We ran PBEsol+DMFT on tetragonal Mn4Al3Zn in I4/mmm and found that its calculated band gap is 0.00 eV. When a (11-20) surface slab of Mg2YAs2 (thickness: approx. 11 Å, indexing: ordered cell, substitution: In for outermost Mg) is calculated with HISS+SOC, the calculated band gap is 0.00 eV. In experiments on GaTe0.5Se0.5 (alloy, monoclinic, C2/m), the band gap is 1.8 eV (nanostructure, photoluminescence). When a sheet of Ga2TeSe in P63mc (1 layer) is calculated with evGW0@r²SCAN, the calculated band gap is 2.94 eV. We ran HSE06 hybrid DFT on a (100) slab of tetragonal HfNi2Cu in I4/mmm (film thickness 3.8 Å) and found that its calculated band gap is 0.00 eV.